In2GaAl2N5 [R3m], Ge substituting for In (site 2 of 2), 1 in 6 by MACE-MPA-0 (machine-learned potential) → energy of substitution -1.14 eV
GeO4Si [C222_1] by PBE → calculated largest Eg near the Fermi energy 4.224 eV, calculated occupied-unoccupied gap 4.224 eV
Cd3S2Se [Cm], Te_{Se} defect (site 1 of 2), substitution level 1/6 by PBEsol → cell length a 15.49 Å, b-axis length 4.196 Å, c-axis length 9.983 Å, average bond length at the dopant site (4 nearest neighbors) 2.755 Å, change in average atomic volume 1.121 %
Cu5Ni(110) surface [P4/mmm], 3.6 Å thick by PBE (remark: doubtful: it includes the strain energy of another functional's geometry) → surface formation energy 1.61 J/m^2
Ga4AlSb5 [R3m] by PBE (remark: without LO-TO splitting) → highest phonon wavenumber at q = 0 (without LO–TO splitting) 310 1/cm
CrO4V-III by PBE → cell length a 5.580 Å, b-axis length 8.346 Å, c-axis length 6.100 Å, ρ_calc 3.903 g/cm^3, mean NN distance 1.761 Å, smallest interatomic separation 1.666 Å [experiment: a = 5.589, b = 8.252, c = 5.993 Å (on the paper's own axes)]
NbO10Ta3 [Pm] by r2SCAN → mean atomic volume 17.3 Å³/atom
CoFe2Ni [Imm2] by PBE → cell length a 2.470 Å, b-axis length 8.288 Å, c-axis length 4.423 Å, ρ_calc 8.413 g/cm^3, mean NN distance 2.470 Å, smallest interatomic separation 2.470 Å
N2SnZn [R3m], Sn_{Zn} (q = 0) defect, 28-site supercell, all Δμ = 0 relative to the elemental phases by PBEsol → E_f 0.70 eV
baddeleyite-type HfO2(010) surface, 7.8 Å thick by HSE06@PBE → calculated minimum vertical band gap 3.396 eV [experiment: bulk HfO2 (monoclinic, P21/c): smallest direct gap = 5.61 eV (powder, 300 K, diffuse reflectance)]
Pt3Pd2 [C2/m], Ni substituting for Pd, 1 in 12 by PBE (remark: doubtful: it includes the strain energy of another functional's geometry) → energy of substitution 0.02 eV
As2GaIn3P2 [P-4m2], Si_{Ga} defect, substitution level 1/4 by PBE → calculated occupied-unoccupied gap 0.000 eV
Br3CsTi [P6_3/mmc] by PBE → cell length a 7.976 Å, c-axis length 6.018 Å, ρ_calc 4.212 g/cm^3, mean NN distance 2.913 Å, mean bond length at the Ti site for 8-fold coordination 2.763 Å [experiment: a = 7.64, c = 6.16 Å (hexagonal)]
Ac(110) surface [Fm-3m], 5.9 Å thick by PBEsol → E_vac − EF 2.80 eV
InSe [R3m], 2D form, 3 ML by PBE+D3(BJ) → E_vac − E_CBM 4.65 eV [experiment: InSe (layered, R3m): electron affinity = 4.45 eV (few layers)]
BaSnGe2 [Cmcm] by PET-MAD-S 1.6 (machine-learned potential) → mean atomic volume 28.1 Å³/atom